Calculated properties

PBE0 run on In2Ga2P2SbAs (space group P1) finished: calculated bandgap energy = 1.32 eV
DFT-HSE06 run on Hf2TiS3Se3 (space group Cm), +1.5% biaxial strain in the (001) plane finished: calculated bandgap energy = 0.94 eV
optB88-vdW run on TaMoS2Se2 (space group #187) finished: calculated bandgap energy = 0.00 eV
PW91 run on Hf8Al2C3N3 (space group P-3m1) finished: calculated bandgap energy = 0.00 eV
WC run on NdPd2Si2 (space group I4/mmm), +2.4% biaxial strain in the (001) plane, other dimensions held finished: calculated bandgap energy = 0.00 eV
GFN1-xTB (tight binding) run on TiSSe, sheet (remark: doubtful: so small a gap may close between the k-points) finished: calculated bandgap energy = 0.08 eV
PBE+D3(BJ) run on NaGa4 (space group #139), -1.2% biaxial strain in the (001) plane finished: calculated bandgap energy = 0.00 eV
DFT-PBE run on LaCuTi2O6 (space group #123) finished: calculated bandgap energy = 1.00 eV
DFT-r2SCAN run on Sr2Si (space group #62) finished: calculated bandgap energy = 0.58 eV
DFT-PBEsol run on vacancy-ordered double perovskite Cs2ZrCl6 finished: calculated bandgap energy = 3.64 eV [lab value: Cs2ZrCl6 (Fm-3m): optical gap = 4.77 eV (nanostructure, UV-visible absorption onset)]
HSE06@PBE run on LiIO3 (space group #173), +2% biaxial strain in the (0001) plane finished: calculated bandgap energy = 5.20 eV [lab value: unstrained LiIO3 (P63): band gap = 4.43 eV (experimental indirect gap at room temperature)]
HSE06@PBE run on Al2PAs (space group R3m) finished: calculated bandgap energy = 2.05 eV
DFT-PBE run on Mg2ZnO3 (space group #187), +1.2% uniaxial strain along [1-100] finished: calculated bandgap energy = 1.82 eV
HSE06@PBE run on SiGe3O8 (space group #71) finished: calculated bandgap energy = 4.18 eV
DFT-r2SCAN run on SrCu2O3 (space group #65), at 3 GPa finished: calculated bandgap energy = 0.00 eV
DFT (LDA) run on CuSnO2 (space group #74), on the lattice of CdSnO2 finished: calculated bandgap energy = 0.00 eV